Co$_3$Mn$_2$Si (No. 65); r²SCAN; formation energy per atom -0.36 eV atom⁻¹
AlCuW(0001) (No. 151), 10.6-Å-thick slab; r²SCAN; DOS within ~0.2 eV of E$_F$ 0.643 states/eV per atom
CoFe$_3$P$_4$ (No. 6), neutral P vacancy (site 4 of 4), 32-atom host supercell; PBEsol+DMFT; largest persistent d-electron local moment in the paramagnet 0.702 Bohr magnetons; largest unscreened (instantaneous) d-shell local moment 1.758 Bohr magnetons
F$_6$RhY (No. 148), neutral Rh vacancy, 32-atom host supercell; DD-RSH-CAM; calculated energy separation between the highest filled and lowest empty states 5.244 eV; cell spin magnetic moment 3 Bohr magnetons; max. atomic spin moment m$_s$ 0.879 Bohr magnetons
ordered FeGa$_4$Al$_{0.5}$In$_{0.5}$ (No. 87); vdW-DF2; formation energy per atom 0.06 eV atom⁻¹
LuO$_4$W(010) (No. 13), 5.5-Å-thick slab; HSE06; DOS within ~0.2 eV of E$_F$ 0.347 states/eV per atom
As$_6$Ga$_3$In$_4$Sb (No. 160), neutral In vacancy (site 4 of 4), 42-atom host supercell; HSE06; calculated energy separation between the highest filled and lowest empty states 0.000 eV
CaHfO3 (Imma), neutral Hf vacancy, 30-atom cell, from the pure elements; r²SCAN; E$_{form}$ 18.59 eV
GaRh$_2$SnTa$_8$ (No. 89); r²SCAN; mass density 14.51 g/cm³; mean nearest-neighbour distance 2.633 angstrom; cell parameter a 6.370 angstrom; lattice parameter c 5.194 angstrom; mean interatomic distance between gallium and its 10 nearest neighbouring atoms 2.641 angstrom; mean interatomic distance between tin and its 10 nearest neighbouring atoms 2.781 angstrom
RhSb$_2$Zr$_6$ (No. 157); vdW-DF3-opt1; DOS within ~0.4 eV of E$_F$ 0.846 states/eV per atom
high-pressure hexagonal CLi$_2$O$_3$; HSE06; calculated width of the largest electronic gap close to E$_F$ 5.818 eV; calculated energy separation between the highest filled and lowest empty states 5.818 eV [observed: CLi2O3 (C2/c): optical gap 7.5 eV (roughly, between 7.1 and 7.6 eV by the onset's assumed shape, at 295 K, by reflection electron energy loss spectroscopy)]
Ba$_3$O$_6$W(010) (No. 12), 12.1-Å-thick slab; HSE06; mean nearest-neighbour distance 2.125 angstrom; film thickness (nucleus to nucleus) 11.41 angstrom; shortest nearest-neighbor distance 1.793 angstrom
CaPd$_5$Si$_2$Y (No. 123), neutral Si vacancy, 36-atom host supercell; r²SCAN; DOS within ~0.4 eV of E$_F$ 0.429 states/eV per atom
ordered In$_{0.875}$Al$_{0.125}$P$_{0.5}$As$_{0.5}$ (No. 6); r²SCAN; calculated width of the largest electronic gap close to E$_F$ 0.693 eV; calculated energy separation between the highest filled and lowest empty states 0.693 eV
Ru5Co2 (R-3m), (11-20) surface, 5.3 Å film; r²SCAN (remark: doubtful: it includes the strain energy of another functional's geometry); surface formation energy 2.74 J/m2
Al$_2$NiTa(110) (No. 123), 10.0-Å-thick slab; HSE03+SOC (remark: doubtful: it includes the strain energy of another functional's geometry); surface formation energy 2.03 J/m2